First-principles data

C$_8$H$_7$N$_3$ (space group No. 14)
functional: r2SCAN+rVV10
volume: 9 Å³ per atom

Ba$_8$Pt$_4$Au (space group No. 8)
functional: r2SCAN meta-GGA
volume: 45 Å³ per atom

Ca$_2$FeO$_4$ (space group No. 64)
functional: r2SCAN+U
volume: 12 Å³ per atom

Pr$_3$RuI$_3$ (space group No. 11)
functional: r2SCAN+rVV10
volume: 35 Å³ per atom

Ag$_5$Au$_2$Bi (space group No. 71)
functional: r2SCAN meta-GGA
volume: 19 Å³ per atom

VS2Br2 (space group P-1)
functional: r2SCAN+rVV10
volume: 23 Å³ per atom

Ba$_8$ZnSn$_2$ (space group No. 12)
functional: r2SCAN meta-GGA
volume: 46 Å³ per atom

ZnCoO$_3$ (space group No. 2)
functional: r2SCAN+U
volume: 9 Å³ per atom

TaPd3Au (space group C2/m)
functional: r2SCAN meta-GGA
volume: 16 Å³ per atom

Zn$_3$MnCr$_8$Te$_{16}$ (space group No. 160)
functional: r2SCAN+rVV10
volume: 26 Å³ per atom

CeFe4Sb12 skutterudite
functional: r2SCAN meta-GGA
volume: 22 Å³ per atom

Nb$_5$Mo$_4$ (space group No. 139)
functional: r2SCAN meta-GGA
volume: 17 Å³ per atom

Ca2Ir2Si (space group C2/c)
functional: r2SCAN meta-GGA
volume: 20 Å³ per atom
measured: volume = 20.21 Å³/atom (diffraction)

Np$_2$OF$_8$ (space group No. 71)
functional: r2SCAN+rVV10
volume: 17 Å³ per atom

Bi$_3$GaTe$_6$ (space group No. 36)
functional: r2SCAN+rVV10
volume: 34 Å³ per atom

AuAsTe (space group No. 8)
functional: r2SCAN+rVV10
volume: 24 Å³ per atom

Ba$_4$PI$_2$Br (space group No. 10)
functional: r2SCAN+rVV10
volume: 39 Å³ per atom

TlSrVO$_4$ (space group No. 19)
functional: r2SCAN meta-GGA
volume: 16 Å³ per atom
measured: volume = 15.83 Å³/atom (diffraction)

Rb$_2$Hg$_3$ZnF$_{12}$ (space group No. 166)
functional: r2SCAN meta-GGA
volume: 19 Å³ per atom

K$_2$AuH (space group No. 63)
functional: r2SCAN+rVV10
volume: 28 Å³ per atom

La$_2$Au$_2$SnGe (space group No. 156)
functional: r2SCAN meta-GGA
volume: 25 Å³ per atom

C$_6$H$_8$GdNO$_9$S (space group No. 2)
functional: r2SCAN+rVV10
volume: 11 Å³ per atom
measured: volume = 11.00 Å³/atom (293 K, diffraction)

NaPt$_3$B (space group No. 191)
functional: r2SCAN meta-GGA
volume: 15 Å³ per atom
measured: volume = 14.67 Å³/atom (diffraction)

CaMg$_2$Ga$_2$ (space group No. 139)
functional: r2SCAN meta-GGA
volume: 23 Å³ per atom